Q: What does rVV10 give for wurtzite CdSe?
A: The mean atomic volume is 29.6 Å³ per atom.
Experiment gives it a volume of 28.05 Å³/atom (diffraction).

Task: estimate the PBEsol result for wurtzite InSb.
Answer: mean atomic volume 34.6 Å³ per atom
Experiment gives InSb (F-43m) a volume of 34.12 Å³/atom (diffraction).